DFT results

Within GGA-PBEsol, α-Ga (remark: doubtful) is found to have a lattice parameter b of 7.645 Å. Experimentally, it has a = 4.511, b = 7.645, c = 4.517 Å (diffraction, on the paper's own axes).

Within GGA-PBEsol, monoclinic CaV2O6 (C2/m) (+1% strain applied along the [001] axis) is found to have a lattice parameter b of 3.622 Å, a c lattice constant of 7.232 Å, a mass density of 2.992 g/cm³, an average nearest-neighbour interatomic distance of 1.775 Å, a shortest center-to-vertex distance in the O coordination polyhedron of 1.623 Å and a distance from O to its farthest first-shell neighbor of 1.999 Å. Measurements on CaV2O6 (C2/m) find a = 10.063, b = 3.674, c = 7.04 Å (powder, synchrotron X-ray diffraction, on the paper's own axes).

Within PBE+D3(BJ), orthorhombic LiCH3O3 (Pna21) ((001)-plane biaxial strain: -0.5%) (remark: doubtful) is found to have a lattice parameter b of 6.365 Å. In the lab, LiCH3O3 (Pna21) shows a = 9.986, b = 6.488, c = 4.852 Å (single crystal, 290 K, single-crystal X-ray diffraction, on the paper's own axes).

monoclinic SnPtS2Te2 (P2/m) ((001)-plane biaxial strain: -1.5%) was studied in GGA-PBEsol, where its lattice parameter b equals 3.845 Å, its c lattice constant equals 6.692 Å, its mass density equals 7.411 g/cm³, its average nearest-neighbour interatomic distance equals 2.532 Å, its shortest center-to-vertex distance in the S coordination polyhedron equals 2.396 Å and its distance from S to its farthest first-shell neighbor equals 2.648 Å.

monoclinic MgSn3O4 (Cm) (+2.4% strain applied along the [001] axis) was studied in PBE+D3(BJ), where its lattice parameter b equals 4.340 Å, its c lattice constant equals 11.78 Å, its mass density equals 5.686 g/cm³, its average nearest-neighbour interatomic distance equals 2.102 Å, its shortest center-to-vertex distance in the O coordination polyhedron equals 1.972 Å and its distance from O to its farthest first-shell neighbor equals 2.749 Å.

CuInF4 (C2/m) (-2.4% biaxial strain in the (001) plane) was studied in GGA-PBEsol (remark: doubtful), where its lattice parameter b equals 7.149 Å.

CoPbH3 (Cmcm) (-1.2% biaxial strain in the (010) plane) was studied in rVV10 (remark: doubtful), where its lattice parameter b equals 14.14 Å, its shortest center-to-vertex distance in the H coordination polyhedron equals 0.894 Å and its perpendicular strain ε_⊥ along the (010) normal equals 0.967 %.

orthorhombic ZnTiO3 (Pna21) ((001)-plane biaxial strain: -1.5%) was studied in GGA-PBE, where its lattice parameter b equals 5.011 Å, its c lattice constant equals 7.788 Å, its mass density equals 5.211 g/cm³, its average nearest-neighbour interatomic distance equals 1.894 Å and its perpendicular strain ε_⊥ along the (001) normal equals 1.491 %. When unstrained ZnTiO3 (R-3) is measured, the density is 5.16 g/cm³.

Within rVV10, AsNiSe3 (C2/m) (at 4.5 GPa) is found to have a lattice parameter b of 11.03 Å, a c lattice constant of 6.021 Å, a mass density of 6.024 g/cm³, an average nearest-neighbour interatomic distance of 2.454 Å and a mean distance between the arsenic site and the 5 closest atoms of 2.692 Å.

orthorhombic CaSO4 (Pmn21) was studied in GGA-PBE (remark: doubtful), where its lattice parameter b equals 4.926 Å and its c lattice constant equals 4.910 Å.

Within GGA-PBEsol, monoclinic MgSiO3 (Cm) is found to have a lattice parameter b of 2.813 Å, a mass density of 3.366 g/cm³, an average nearest-neighbour interatomic distance of 1.744 Å and a β (conventional cell) of 105.0 °. Experiment gives MgSiO3 (phase not stated) a density of 3.18 g/cm³.

Y2Cl3 (C2/m) was studied in GGA-PBE, where its lattice parameter b equals 3.845 Å, its mass density equals 3.488 g/cm³, its average nearest-neighbour interatomic distance equals 2.736 Å, its β (conventional cell) equals 119.7 °, its shortest center-to-vertex distance in the Cl coordination polyhedron equals 2.709 Å and its distance from Cl to its farthest first-shell neighbor equals 2.825 Å. Experimentally, it has a = 15.144, b = 3.825, c = 10.077 Å (powder, Guinier X-ray diffraction, on the paper's own axes).